Calculated properties

1. KCN (Pmmn): vdW-DF-cx mean atomic volume 22.6 Å^3/atom
2. rhombohedral Sc2AsTe (R-3m): r2SCAN mean atomic volume 22.9 Å^3/atom
3. orthorhombic barium disulfide (Immm): LDA mean atomic volume 28.3 Å^3/atom [lab value: BaS2 (C2/c): volume = 29.04 Å³/atom (diffraction)]
4. orthorhombic ZrCoZn (Cmcm), +0.8% uniaxial strain along [001]: MACE-MPA-0 (machine-learned potential) mean atomic volume 15.5 Å^3/atom